Computed values

With DFT-HSE06, we obtain for Cs2Sn5S11 (P1, triclinic) a theoretical Eg of 2.26 eV. Calculations on B2 NiGa (Pm-3m, cubic) with DFT-PBE yield a theoretical Eg of 0.00 eV. With DD-r2SCANH, we obtain for scandium(III) sulfide (Fddd, orthorhombic) a theoretical Eg of 2.23 eV. As measured, Sc2S3 (Fddd) has a band gap of 2.78 eV. With DFT-PBE, we obtain for Li2MgB2F2 (R3m, rhombohedral) a formation energy per atom of -1.61 eV atom⁻¹. With DFT-r2SCAN, we obtain for silver permanganate (Imma, orthorhombic) a density ρ of 4.71 g/cm3 and a cohesive energy Ec of 3.88 eV atom⁻¹. As measured, AgMnO4 (monoclinic, P21/c) has a density of 4.49 g/cm³. With r2SCAN+rVV10, we obtain for UTiO5 (C2/c, monoclinic) an atomic volume of 12.9 A^3/atom. Calculations on TiCuB (Pnma) with DFT-r2SCAN yield an atomic volume of 10.8 A^3/atom. Calculations on Sr2Fe2O5 (I-42m, tetragonal) with r2SCAN+U yield a formation energy per atom of -2.33 eV atom⁻¹. Experimentally, Sr2Fe2O5 (Ima2) has a formation enthalpy of -509.6 kcal/mol (298 K). With DFT-r2SCAN, we obtain for B2 HfRu (Pm-3m) a formation energy per atom of -0.86 eV atom⁻¹. When it is measured, the formation enthalpy is -183.6 kJ/mol (calorimetry). With DFT-HSE06, we obtain for BaLu2SnO6 (R3) a formation energy per atom of -2.90 eV atom⁻¹. With r2SCAN+rVV10, we obtain for Cu2PtCl4F2 (C2/m, monoclinic) an atomic volume of 20.2 A^3/atom. Calculations on Ta2N3 (Pnma, orthorhombic) with DFT-PBE yield a formation energy per atom of -0.78 eV atom⁻¹. Calculations on CuIn2TiO6 (Pmma, orthorhombic) with r2SCAN+U yield a formation energy per atom of -2.10 eV atom⁻¹. With r2SCAN+U, we obtain for NaAlV3O8 (Cm) (remark: the magnetic order is undecided) a maximum on-site magnetic moment of 0.81 μ_B, a spontaneous magnetization of 0.25 T and a ferromagnetic stabilization energy relative to the lowest competing magnetic order of 0.0 meV per magnetic atom. With DFT-r2SCAN, we obtain for SrBeCm2O5 (C2, monoclinic) a formation energy per atom of -3.24 eV atom⁻¹. With DFT-HSE06, we obtain for Sc3CNF2 (P21/m, monoclinic) a theoretical Eg of 1.26 eV.